DFT results

Task: estimate the MACE-MPA-0 (machine-learned potential) result for A15 Nb3Sn [Pm-3n] (+0.8% uniaxial strain along [001]).
Answer: volume 19.1 Å³/atom
Experimentally, unstrained Nb3Sn (Pm-3n) has a volume of 18.64 Å³/atom (diffraction).

Task: estimate the BEEF-vdW result for Zn$_{3}$STe$_{2}$ [No. 44].
Answer: volume 26.7 Å³/atom

Task: estimate the DFT-PBEsol result for SrBaCu2As2 [P-3m1].
Answer: volume 22.9 Å³/atom

Q: What does PET-MAD-S 1.6 (machine-learned potential) give for Ag2ZnGa [Fmmm]?
A: The volume is 16.2 Å³/atom.